DFT results

r²SCAN+rVV10 gives tetragonal Co₂GeS₄ (space group I4̄2m) an average volume per atom of 19.7 Å3/atom.
r2SCAN predicts that Ti2AgPtGa2 (space group P-6m2) has an average volume per atom of 15.7 Å3/atom.
PBEsol gives orthorhombic MgHg₂S₃ (space group Cmc2₁) an average volume per atom of 24.3 Å3/atom.
PET-OMAD-S (machine-learned potential) predicts that tetragonal ordered Ge₀.₂Si₀.₈ (space group I4̄m2) (1.5 GPa) has an average volume per atom of 20.1 Å3/atom.
r2SCAN predicts that tetragonal PtRh₂ (space group I4/mmm) has an average volume per atom of 14.2 Å3/atom.
MACE-MPA-0 (machine-learned potential) predicts that orthorhombic FeRuB₂ (space group Imm2) has an average volume per atom of 9.6 Å3/atom.
LDA predicts that hexagonal ZrAuIn (space group P6₃/mmc) has an average volume per atom of 19.4 Å3/atom.
SevenNet-l3i5 (machine-learned potential) predicts that trigonal AuInSb (space group P3m1) has an average volume per atom of 26.4 Å3/atom.
r2SCAN predicts that tetragonal Cs₅AuI₄ (space group I4/mmm) has an average volume per atom of 57.2 Å3/atom.
LDA predicts that rhombohedral TlInS₂ (space group R3m) has an average volume per atom of 22.6 Å3/atom. As measured, TlInS2 (P63/mmc) has a volume of 23.43 Å³/atom (diffraction).
HISS gives rhombohedral Sc₄Au₃In (space group R3̄m) (3 GPa) an average volume per atom of 19.6 Å3/atom.
HSE03 predicts that Cu2IrGa (space group P4/mmm) has an average volume per atom of 13.0 Å3/atom.
r2SCAN gives cubic Co₂FeSi (space group Fm3̄m) ([001] axis strained uniaxially by -2.4%) an average volume per atom of 10.9 Å3/atom.
vdW-DF3-opt2 gives trigonal ordered Ga₀.₂₅Al₀.₇₅N (space group P3m1) (5 GPa) an average volume per atom of 10.6 Å3/atom.
r2SCAN gives CuRhPt4Al6 (space group I4/mmm) an average volume per atom of 14.2 Å3/atom.
SevenNet-0 (machine-learned potential) gives Si2Ge3C (space group Imm2) (at 10 GPa) (remark: doubtful: it relaxed to a cell whose proportions differ from the given one's by over 8%) an average volume per atom of 16.3 Å3/atom.
MACE-MPA-0 (machine-learned potential) predicts that hexagonal TaNb₂Sn₃Se₆ (space group P6̄2m) has an average volume per atom of 24.2 Å3/atom.
PBEsol+D3(BJ) gives SiSbH (space group P3m1) (remark: doubtful: it relaxed to a cell whose proportions differ from the given one's by over 8%) an average volume per atom of 20.6 Å3/atom.
r²SCAN+D3(BJ) predicts that GaAl3N3P (space group Amm2) (at 3 GPa) has an average volume per atom of 12.5 Å3/atom.
PBEsol gives Ruddlesden-Popper Ba₂ZrO₄ (12 GPa) an average volume per atom of 15.2 Å3/atom. Experiment gives Ba2ZrO4 (I4/mmm) at ambient pressure a volume of 17.16 Å³/atom (diffraction).
vdW-DF-cx gives chalcopyrite ZnSiAs₂ (1.5 GPa) an average volume per atom of 21.7 Å3/atom.
r²SCAN+D3(BJ) predicts that trigonal TlGaAlP₃ (space group P3m1) has an average volume per atom of 22.3 Å3/atom.
PET-MAD-S 1.6+D3(BJ) (machine-learned potential) predicts that trigonal Bi₂STeCl₂ (space group P3m1) has an average volume per atom of 30.3 Å3/atom.
HSE06 gives In2CuO4 (space group I4/mmm) an average volume per atom of 11.4 Å3/atom.
GFN1-xTB (tight binding) gives orthorhombic ordered Ga₀.₂₅Al₀.₇₅P₀.₇₅As₀.₂₅ (space group Pmm2) an average volume per atom of 21.7 Å3/atom.
HSE12 predicts that tetragonal LaScRu (space group P4/nmm) has an average volume per atom of 23.3 Å3/atom.
PBEsol predicts that tetragonal Ag₄Cu₂Ga (space group I4/mmm) has an average volume per atom of 16.1 Å3/atom.
PET-OMat-S (machine-learned potential) gives trigonal ordered MgS₀.₅Te₀.₅ (space group P3m1) ([0001] axis strained uniaxially by -3%) an average volume per atom of 28.1 Å3/atom.
N12 gives InNbF6 (space group Fm-3m) an average volume per atom of 25.4 Å3/atom.
PET-OMAD-S (machine-learned potential) gives 211 MAX phase V₂AlC (ε_biax = -0.5% in the (101̄0) plane) an average volume per atom of 11.6 Å3/atom.
PBEsol gives Hf3NbC4 (space group Cmmm) an average volume per atom of 11.9 Å3/atom.
PET-OMat-S (machine-learned potential) gives rhombohedral YGa₃N₄ (space group R3m) an average volume per atom of 13.3 Å3/atom.